Calculated properties

Calculations on Zr2LaKO6 (space group #25) (at p = 8 GPa) with GGA-PBEsol yield an average volume per atom of 13.3 Å^3/atom. Calculations on MnS (space group #119) with GGA-PBE yield an average volume per atom of 20.6 Å^3/atom. As measured, MnS (F-43m) has a volume of 21.95 Å³/atom (diffraction). With MACE-MPA-0 (machine-learned potential), we obtain for SnTiSr2O6 (space group #87) (+0.8% [100] uniaxial strain) an average volume per atom of 13.0 Å^3/atom. With GGA-PBE, we obtain for MnFeF4 (space group #65) an average volume per atom of 13.0 Å^3/atom.